Computed values

K₂ZnTiO₄ (I-4, #82) was studied in r2SCANh, where its formation energy equals -2.40 eV per atom.
Ca₂LaRu (Pnma, #62) was studied in r2SCAN, where its volume equals 31.3 Å³ per atom.
Within r2SCAN, Sc₂O₂Se (P-3m1, #164) is found to have a density of 4.66 g/cm³, an energy above competing phases of 11 meV/atom and a cohesive energy of 6.47 eV/atom.
Within r2SCAN, defect pyrochlore RbNiCrF₆ (Imma, #74) is found to have a calculated least direct gap of 2.31 eV.
As measured, U2O5 (monoclinic) has a density of 10.5 g/cm³. U₂O₅ (diuranium pentoxide) (Cm, #8) was studied in r2SCAN+U, where its density equals 10.03 g/cm³ and its energy above competing phases equals 239 meV/atom.
LaTeCl (P4/nmm) was studied in an optimally tuned hybrid (PBE-based), where its tuned share of exact exchange at short range equals 32.1 % and its spread of the Wannier function that it's tuned on equals 3.51 Å².
Hg₃Au₂S₄ (Pban, #50) was studied in r2SCAN+rVV10, where its density equals 8.66 g/cm³, its energy above competing phases equals 39 meV/atom and its cohesive energy equals 2.60 eV/atom.
Be₂PN₃ (Cmc2₁, #36) was studied in derived from the RPA on formation and cohesion (on PBEsol's orbitals), where its formation energy per N atom by the RPA equals -2.15 eV.
Na2Si3TeO10 (P-1) was studied in r2SCAN, where its magnetic moment equals 0.00 μB per atom.
Within r2SCAN, ScZrTaB₆ (R3m, #160) is found to have a bulk modulus of 254 GPa.
Measurements on Tl3VS4 (I-43m) find a band gap of 1.8 eV. Tl3VS4 (I-43m) was studied in HSE06, where its calculated least direct gap equals 2.82 eV.
Cu₃S₈ (R-3, #148) was studied in r2SCAN+rVV10, where its density equals 3.96 g/cm³, its energy above competing phases equals 80 meV/atom, its cohesive energy equals 3.46 eV/atom and its states at Fermi level equals 0.66 per eV per atom.
Within r2SCAN, LiLuSn (F-43m, #216) is found to have a formation energy of -0.48 eV per atom.
Within r2SCAN+rVV10, Ca3C3Cl2 (C2/m) is found to have a volume of 18.7 Å³ per atom.
Ca₂PdHg (Fm-3m, #225) was studied in PBE, where its formation energy equals -0.57 eV per atom.
Ti2VB6 (P6/mmm) was studied in r2SCAN, where its bulk modulus equals 272 GPa.
Within r2SCAN, Ba3WO6 (Fm-3m) is found to have a density of 6.62 g/cm³, an energy above competing phases of 106 meV/atom and a cohesive energy of 5.95 eV/atom.
Ra₃SiO₅ (P-43m, #215) was studied in r2SCAN, where its magnetic moment equals 0.00 μB per atom.
RuP₄H₄ (C222₁, #20) was studied in r2SCAN, where its formation energy equals -0.27 eV per atom.
Within r2SCAN, CsK₂P (P6₃mc, #186) is found to have a volume of 38.7 Å³ per atom.
Within HSE06, Bi₂MoO₆ (Cmce, #64) is found to have a calculated least direct gap of 1.19 eV.
V₃IrC (Pm-3m, #221) was studied in r2SCAN, where its bulk modulus equals 258 GPa.
Within r2SCAN, SrFe2O4 (P21/m) is found to have a largest atomic moment of 3.87 μB, a magnetisation of 0.00 T and a lead of parallel spins over the best other order of -29 meV per magnetic atom.
Within r2SCAN, CsFePdF₆ (Imma, #74) is found to have a largest atomic moment of 3.97 μB, a magnetisation of 0.23 T and a lead of parallel spins over the best other order of 8 meV per magnetic atom.
Cs₅Cu₂F₈ (Immm, #71) was studied in PBE, where its calculated least direct gap equals 1.43 eV.
Experiment gives K3AuSe2 (R-3c) a volume of 34.49 Å³/atom (diffraction). K₃AuSe₂ (R-3c, #167) was studied in r2SCAN+rVV10, where its volume equals 33.9 Å³ per atom.
Within r2SCAN, K₄PbO₃ (P2₁, #4) is found to have a magnetic moment of 0.00 μB per atom.
EuClF (P4/nmm) was studied in r2SCAN+U, with Eu²⁺ and U = 5 eV, where its band gap with the 4f electrons by r2SCAN+U equals 3.24 eV.
Measurements on SrZnO2 (Pnma) find a band gap of 3.95 eV (nanostructure, optical absorption edge). SrZnO₂ (strontium zinc oxide) (Pnma, #62) was studied in HSE06, where its calculated least direct gap equals 3.90 eV.
ordered MoTe₁.₅Se₀.₅ (R3m, #160) (compare: mixture) was studied in RPBE, where its volume in RPBE equals 33.95 Å³ per atom and its formation energy in RPBE equals -0.348 eV per atom.
Li2RhPb (F-43m) was studied in PBEsol, where its mean linear thermal expansion at 300 K in the full quasi-harmonic approximation by PBEsol equals 17.0 10⁻⁶/K and its share of the other modes' expansion at 300 K that stiffening modes cancel, by PBEsol equals 0.0 %.
Within r2SCAN, Zr₂MnFe₃ (R-3m, #166) is found to have a volume of 15.1 Å³ per atom.